{"compound": "strontium sulfide (SrS2)", "space_group": "I4/mcm", "method": "DFT (PBEsol)", "mean atomic volume [A^3/atom]": 23.1}
{"compound": "TaRuCo", "space_group": "P63/mmc", "system": "at 3 GPa", "method": "PET-OMat-S (machine-learned potential)", "mean atomic volume [A^3/atom]": 13.7}
{"compound": "rock-salt HfC", "space_group": "Fm-3m", "method": "DFT (r2SCAN)", "mean atomic volume [A^3/atom]": 12.4}
{"compound": "intermetallic Ru2CoAl3", "space_group": "P4/mmm", "method": "HSE12", "mean atomic volume [A^3/atom]": 12.5}
{"compound": "intermetallic Pt2Cu3", "space_group": "C2/m", "method": "DFT (LDA)", "mean atomic volume [A^3/atom]": 12.7}
{"compound": "intermetallic Ti3Au2", "space_group": "I4/mmm", "method": "SevenNet-l3i5 (machine-learned potential)", "remark": "doubtful: it relaxed to a cell whose proportions differ from the given one's by over 8%", "mean atomic volume [A^3/atom]": 17.2}
{"compound": "ordered Sr0.5Ca0.5Sc2O4", "space_group": "F-43m", "system": "(110) in-plane biaxial strain of +2.25%", "method": "rigid-ion Morse (force field)", "mean atomic volume [A^3/atom]": 14.3}
{"compound": "intermetallic RhSn2", "space_group": "I4/mcm", "method": "DFT (r2SCAN)", "mean atomic volume [A^3/atom]": 19.7, "experiment": "volume = 19.37 Å³/atom (diffraction)"}
{"compound": "Mo2IrSi3", "space_group": "P4/mmm", "system": "+3% biaxial strain in the (110) plane", "method": "BEEF-vdW", "mean atomic volume [A^3/atom]": 14.2}
{"compound": "ordered KAlSe1.5S0.5", "space_group": "P1", "method": "PET-MAD-S 1.6 (machine-learned potential)", "mean atomic volume [A^3/atom]": 33.3}
{"compound": "Ca6Mg2N", "space_group": "Fm-3m", "method": "DFT (r2SCAN)", "mean atomic volume [A^3/atom]": 30.7}
{"compound": "MgCdHgSnO4", "space_group": "Cm", "method": "DFT (PBEsol)", "mean atomic volume [A^3/atom]": 14.9}
{"compound": "NdTeSe2O", "space_group": "P4/nmm", "method": "SevenNet-l3i5 (machine-learned potential)", "mean atomic volume [A^3/atom]": 23.7}
{"compound": "HfTaSi2O7", "space_group": "C2", "method": "AM05", "mean atomic volume [A^3/atom]": 11.7}
{"compound": "cesium mercury bromide (Cs2HgBr)", "space_group": "Cmcm", "method": "BEEF-vdW", "mean atomic volume [A^3/atom]": 56.0}
{"compound": "SnZrGe2O7", "space_group": "C2", "method": "hybrid DFT (HSE06)", "mean atomic volume [A^3/atom]": 13.8}